First-principles data

## diamond-cubic Ge in Fd-3m
DFT (LDA) results
average volume per atom: 22.8 Å³/atom
lab value: volume = 22.64 Å³/atom (298 K, diffraction)

## ordered Ga0.25Al0.75N in P-4m2, uniaxial [001] strain of +1%
DFT (PBEsol) results
average volume per atom: 10.7 Å³/atom

## AlB2-type ZrB2 in P6/mmm, at a pressure of 5 GPa
DFT (r2SCAN) results
average volume per atom: 10.1 Å³/atom
lab value: ZrB2 (P6/mmm) at ambient pressure: volume = 10.18 Å³/atom (diffraction)

## Sr2ZnN2 in I4/mmm, at a pressure of 10 GPa
PBE+D4 results
average volume per atom: 17.1 Å³/atom
lab value: Sr2ZnN2 (I4/mmm) at ambient pressure: volume = 19.24 Å³/atom (diffraction)

## MgHgZnTe3 in P3m1
DFT (LDA) results
average volume per atom: 30.9 Å³/atom

## α-CsCl in Pm-3m
DFT (LDA) results
average volume per atom: 31.1 Å³/atom
lab value: volume = 34.84 Å³/atom (diffraction)

## 3C-SiC in F-43m
SCAN results
average volume per atom: 10.3 Å³/atom
lab value: volume = 10.35 Å³/atom (diffraction)

## hcp Mg in P6_3/mmc
EAM (force field) results
average volume per atom: 23.1 Å³/atom
lab value: volume = 23.24 Å³/atom (diffraction)